{"compound": "body-centered cubic Ta", "system": "neutral lattice vacancy (VTa), 32-atom supercell, elemental reference states", "method": "MACE-MPA-0 (machine-learned potential)", "formation energy [eV]": 2.92, "measured": "Ta (bcc, Im-3m): vacancy formation energy = 3.1 eV (quenched resistivity)"}
{"compound": "monoclinic O4 Ti1 Zr1", "space_group": "C2/m, #12", "method": "rigid-ion Morse (force field)", "atomic volume [A^3/atom]": 12.8}
{"compound": "orthorhombic Bi2 Ca1", "space_group": "Cmcm, #63", "method": "PBEsol", "atomic volume [A^3/atom]": 29.9, "measured": "volume = 30.82 Å³/atom (diffraction)"}
{"compound": "rock-salt ZrN", "space_group": "Fm-3m", "system": "P substituting for N, 1 in 16", "method": "LDA", "remark": "doubtful: it includes the strain energy of another functional's geometry", "substitution energy [eV]": 3.90}
{"compound": "rhombohedral C1 Hg1 Ru3", "space_group": "R-3m, #166", "method": "AM05", "largest atomic spin magnetic moment [Bohr magnetons]": 0.000}
{"compound": "orthorhombic O2 Zr1 (100)", "space_group": "Pca21, #29", "system": "10.4 Å thick film", "method": "WC", "EA [eV]": 3.81, "measured": "O2 Zr1 (phase not stated): electron affinity = 2.4 eV"}
{"compound": "zincblende SnGe", "system": "indium dopant on a tin site (InSn), 1 of 16 replaced", "method": "r2SCAN", "remark": "doubtful", "density of states N(E) averaged over approximately EF ± 0.4 eV [states/eV per atom]": 0.114}
{"compound": "Zr2NbN3", "space_group": "P-3m1", "system": "(10-10) surface, 8.3 Å film", "method": "PET-OMat-S (machine-learned potential)", "surface energy γ [J/m2]": 2.20}
{"compound": "LaSi2NbO8", "space_group": "I-4m2", "system": "Fe substituting for Si (site 1 of 2), 1 in 8", "method": "PBEsol", "cell spin magnetic moment [Bohr magnetons]": 2, "largest atomic spin magnetic moment [Bohr magnetons]": 1.444}
{"compound": "monoclinic Bi2 Sb2 Se1 Te5", "space_group": "Cm, #8", "method": "HSE06", "calculated energy gap [eV]": 0.19}
{"compound": "trigonal Hf3 S4 Se4 Zr1", "space_group": "P3m1, #156", "system": "nanosheet, 2L", "method": "HSE06@PBE", "remark": "doubtful", "EA [eV]": 4.71}
{"compound": "monoclinic C3 Mo2 Nb2 Ta2 (001)", "space_group": "C2/m, #12", "system": "20.9 Å thick film", "method": "PET-MAD-S 1.6 (machine-learned potential)", "surface energy γ [J/m2]": 2.50}
{"compound": "orthorhombic Bi1 Br1 Se1", "space_group": "Pnma, #62", "method": "MS2", "calculated energy gap [eV]": 1.77, "measured": "optical gap = 1.54 eV (light polarised E perpendicular to c)"}
{"compound": "rutile-type IrO2", "method": "LDA", "density of states N(E) averaged over approximately EF ± 0.2 eV [states/eV per atom]": 0.447}
{"compound": "trigonal S1 Se3 Ta1 W1", "space_group": "P3m1, #156", "system": "neutral antisite selenium on the sulfur sublattice (SeS), periodic cell with 24 atoms", "method": "r2SCAN+D3(BJ)", "average outward relaxation of the first-neighbor shell around the defect [Å]": 0.030, "maximum host-atom displacement [Å]": 0.030}
{"compound": "normal spinel Mg2SnO4", "space_group": "Fd-3m", "method": "SevenNet-l3i5 (machine-learned potential)", "atomic volume [A^3/atom]": 11.6}
{"compound": "monoclinic Mg2 S3 Te3 Zn4 (010)", "space_group": "Cm, #8", "system": "6.2 Å thick film", "method": "HSE06@PBE", "calculated energy gap [eV]": 3.24}
{"compound": "monoclinic Nb1 O4 Y1", "space_group": "P2/c, #13", "system": "lutetium dopant on an yttrium site (LuY), 1 of 4 replaced", "method": "HSE06@PBE", "calculated largest Eg near the Fermi energy [eV]": 5.451, "calculated electronic gap between occupied and empty levels [eV]": 5.451, "measured": "undoped Nb1 O4 Y1 (C2/c): band gap = 4.1 eV (powder, absorption edge and luminescence excitation)"}
{"compound": "orthorhombic Si2 Ti1 Zr1 (100)", "space_group": "Pmn21, #31", "system": "5.6 Å thick film", "method": "PBEsol", "average nearest-neighbor distance [Å]": 2.488, "film thickness (nucleus to nucleus) [Å]": 3.892, "minimum atomic pair distance r_min [Å]": 2.388}
{"compound": "Sb1 Sc1 Sn1 Te4", "system": "nanosheet", "method": "PBE", "remark": "doubtful", "ionization potential (IP) [eV]": 4.22}
{"compound": "wurtzite AlN (10-10)", "system": "13.5 Å thick film", "method": "PBE", "calculated energy gap [eV]": 2.83, "measured": "bulk AlN (wurtzite, P63mc): band gap = 6.2 eV (298 K)"}
{"compound": "T2-MgAl2C2", "space_group": "P-3m1", "system": "Sn substituting for Al, 1 in 12", "method": "SevenNet-0+D3(BJ) (machine-learned potential)", "substitution energy [eV]": 2.24}
{"compound": "orthorhombic C1 Nb4 P7 Ta4", "space_group": "Imm2, #44", "method": "PET-OMat-S (machine-learned potential)", "Voigt–Reuss–Hill shear modulus [GPa]": 109.9, "Young's modulus (Voigt–Reuss–Hill average) [GPa]": 277.6, "largest normal-mode wavenumber at the simulation cell's Brillouin-zone center [cm^-1]": 436.9, "enthalpy of mixing ΔH_mix from the Pmm2 end members TaNbP2 and TaNbC2 [meV atom⁻¹]": 52.14}
{"compound": "Se2 Ta1", "system": "nanosheet", "method": "PBE", "work function [eV]": 5.39}
{"compound": "trigonal Al1 Ga3 N2 P2", "space_group": "P3m1, #156", "method": "PBEsol", "ρ_calc [g/cm³]": 4.374, "average nearest-neighbor distance [Å]": 2.049, "cell parameter a [Å]": 3.501, "c [Å]": 11.66, "average distance between each Al atom and its closest neighbour [Å]": 1.890, "average distance between each Ga atom and its closest neighbour [Å]": 2.046}
{"compound": "6R-PbI2", "method": "PBE+D3(BJ)", "atomic volume [A^3/atom]": 42.2, "measured": "volume = 41.84 Å³/atom (diffraction)"}
{"compound": "monoclinic S2 Se1 Sn4 Te5", "space_group": "Pm, #6", "method": "PET-OMAD-S (machine-learned potential)", "remark": "doubtful: it includes the strain energy of another functional's geometry", "ΔEf [eV per atom]": -0.19}
{"compound": "monoclinic Cd1 Mg1 Te4 Zn2", "space_group": "Cm, #8", "method": "MACE-MPA-0 (machine-learned potential)", "ΔEf [eV per atom]": -0.59}
{"compound": "monoclinic Mo3 Nb1 S4 Se4", "space_group": "Pm, #6", "system": "neutral antisite niobium on the molybdenum sublattice (NbMo) (next to 3 S and 3 Se), 24-atom supercell, elemental reference states", "method": "rev-vdW-DF2", "formation energy [eV]": -0.46}
{"compound": "monoclinic Al4 As3 P1 (010)", "space_group": "Cm, #8", "system": "7.9 Å thick film", "method": "PBE0@PBE", "EA [eV]": 3.20}
{"compound": "CuAu-ordered AlGaAs2", "space_group": "P-4m2", "method": "PBEsol", "largest normal-mode wavenumber at the simulation cell's Brillouin-zone center [cm^-1]": 367.9, "enthalpy of mixing ΔH_mix from the F-43m end members GaAs and AlAs [meV atom⁻¹]": 4.309}
{"compound": "PtNiGeSi", "space_group": "Pmc21", "system": "(010) surface, 5.9 Å film", "method": "PET-OMat-S (machine-learned potential)", "surface energy γ [J/m2]": 1.51}